Na2Si2O5 (P21/c): theory against experiment

Density. Calculations give 2.59 g/cm³ with r2SCAN. Measurements give 2.56 g/cm³ (β, direct density measurement) and 2.51 g/cm³ (natrosilite (β), calculated from X-ray cell).

Volume. Calculations give 12.95 Å³/atom with r2SCAN. Experiment gives 13.64 Å³/atom (diffraction).

Formation energy. Calculations give -2.728 eV/atom with r2SCAN. Experiment gives -2473.6 kJ/mol, or -2.8486 eV/atom (formation enthalpy, monoclinic, 298 K) and -589.8 kcal/mol, or -2.842 eV/atom (formation enthalpy, β, 298 K, form stable up to 951 K).